Al2PAs (Pmn21, no. 31) by DFT-PBEsol → Hill-averaged shear modulus GH 42.37 GPa, aggregate Young's modulus Y (VRH) 107.9 GPa, Poisson's ratio (Hill) 0.274, empirically predicted hardness HV 6.398 GPa, speed of sound (longitudinal, polycrystalline) 6.666 km/s
AlB2 (P6/mmm, no. 191) by PET-OMat-S (machine-learned potential) → E_f 0.0 eV/atom; vs expt.: formation enthalpy -0.231 eV/atom (hexagonal)
BeCo2O3 (Imm2) by DFT-PBEsol → maximum site-projected spin moment 2.124 Bohr magnetons
CuInTe2 (I-42d, no. 122), (110) surface plane, 8.7 Å thick film by DFT (LDA) → electron affinity χ 4.1 eV
PtTe2 (P-3m1) by DFT-PBEsol → density of electronic states g(E) within roughly 0.2 eV on either side of the Fermi level 0.406 states/eV per atom
InGaAl4N6 (Cm, no. 8) by DFT-PBEsol → E_f -1.1 eV/atom
Ba2TiO4 (I4/mmm), (001) surface, 20.2 Å film by DFT-PBEsol → calculated minimum vertical band gap 1.931 eV
In6AlP3Sb4 (Cm), Si substituting for In (site 4 of 6), 1 in 18 by DFT-PBEsol (remark: doubtful) → total spin moment per cell 0.100 Bohr magnetons, maximum site-projected spin moment 0.007 Bohr magnetons
W2Ag (Fmmm, no. 69), (010) surface plane, 11.1 Å thick film by EAM (force field) → specific surface energy 1.9 J/m2
Zn3S2Se (Cm, no. 8), P at the Se position (P_Se) (site 2 of 2), 1 out of 6 by DFT-r2SCAN (remark: doubtful) → total spin moment per cell 0.240 Bohr magnetons, maximum site-projected spin moment 0.053 Bohr magnetons
rhombohedral Sb (R-3m, no. 166), (0001) surface plane, 7.4 Å thick film by PW91+SOC (remark: doubtful) → density of electronic states g(E) within roughly 0.2 eV on either side of the Fermi level 0.100 states/eV per atom
Ga3Al2P5 (R3m, no. 160), (11-20) surface plane, 7.8 Å thick film by DFT-PBE → IP 5.6 eV
Si3Ge9N16 (P1, no. 1) by HSE06@PBE → calculated largest gap near EF 4.113 eV, calculated energy of the lowest unoccupied state relative to the highest occupied state 4.113 eV
Ga5Al3Se8 (P3m1, no. 156), Ge at the Al position (Ge_Al) (site 3 of 3), 1 out of 9 by DFT (LDA) (remark: doubtful: it includes the strain energy of another functional's geometry) → ΔE_sub 2.0 eV
trigonal Te (P3121, no. 152), Bi at a substitutional site (Bi_Te), +1.2% biaxial strain in the (0001) plane, 1/27 doping by DFT-PBE (remark: doubtful: it includes the strain energy of another functional's geometry) → ΔE_sub -0.1 eV
Li5TlIn (R3m, no. 160) by DFT (LDA) → density of electronic states g(E) within roughly 0.2 eV on either side of the Fermi level 0.328 states/eV per atom
GaAlAsSb (R3m, no. 160) by PET-MAD-S 1.6 (machine-learned potential) → Hill-averaged shear modulus GH 33.83 GPa, aggregate Young's modulus Y (VRH) 85.19 GPa, second-order elastic constant C11 109.0 GPa, second-order elastic constant C12 36.55 GPa, second-order elastic constant C13 29.57 GPa, second-order elastic constant C33 121.4 GPa
YLuB4C4 (P4/m, no. 83) by DFT (LDA) → density of electronic states g(E) within roughly 0.4 eV on either side of the Fermi level 0.158 states/eV per atom, enthalpy of mixing ΔH_mix from the P4/mbm end members YB2C2 and LuB2C2 2.264 meV/atom
Ga2Al3As4Sb (R3m, no. 160), (11-20) surface plane, 6.1 Å thick film by PBE+D3 → electron affinity χ 4.8 eV
GaAlNP (Pmm2, no. 25), neutral native N interstitial (N_i), 32-site supercell by DFT-PBEsol (remark: doubtful) → density of electronic states g(E) within roughly 0.4 eV on either side of the Fermi level 0.102 states/eV per atom
TiW2CN2 (P-6m2), (11-20) surface, 5.7 Å film by DFT-PBEsol → density of electronic states g(E) within roughly 0.2 eV on either side of the Fermi level 0.687 states/eV per atom
zinc-blende ZnS (F-43m), (110) surface, 5.7 Å film by PBE0@PBE → electron affinity χ 3.1 eV; vs expt.: electron affinity 3.8 eV ((110) face, photoemission ionisation energy minus band gap)
WMo (Imma, no. 74), (001) surface plane, 13.3 Å thick film by DFT-r2SCAN → specific surface energy 3.3 J/m2
GeSi2N4 (Pm, no. 6), C at the N position (C_N) (site 3 of 8), 1 out of 16 by DFT-PBEsol → total spin moment per cell 1 Bohr magnetons, maximum site-projected spin moment 0.360 Bohr magnetons
SnPb3Si4C5Ge3 (Pm, no. 6) by MACE-MPA-0 (machine-learned potential) → transverse wave speed cT in a polycrystalline solid 2.038 km/s, Debye characteristic temperature from elastic data 259.6 K
Ru2P (Pnma), (010) surface, 7.7 Å film by DFT-PBEsol → density of electronic states g(E) within roughly 0.2 eV on either side of the Fermi level 1.099 states/eV per atom
SnGe (Fmmm, no. 69) by DFT-PBE → density of electronic states g(E) within roughly 0.2 eV on either side of the Fermi level 0.397 states/eV per atom, avg. Fermi velocity vF 8.877 10⁵ m/s
pyrite IrS2 by DFT-PBE (remark: doubtful) → density of electronic states g(E) within roughly 0.4 eV on either side of the Fermi level 0.691 states/eV per atom
SnCSi6 (R3m, no. 160), neutral C vacancy (V_C), 32-site supercell by GFN1-xTB (tight binding) → density of electronic states g(E) within roughly 0.4 eV on either side of the Fermi level 0.260 states/eV per atom
Fe2AlB2 MAB phase, (100) surface plane, 8.7 Å thick film by DFT-r2SCAN → density of electronic states g(E) within roughly 0.2 eV on either side of the Fermi level 0.486 states/eV per atom, spin polarization near EF -10.70 %, maximum site-projected spin moment 1.931 Bohr magnetons
InGaS2 (P-3m1, no. 164) by r2SCAN+D4 → calculated energy gap 1.4 eV
MgCd2ZnS4 (Pm, no. 6) by r2SCAN+D4 → Hill-averaged shear modulus GH 20.42 GPa, aggregate Young's modulus Y (VRH) 55.44 GPa, Poisson's ratio (Hill) 0.357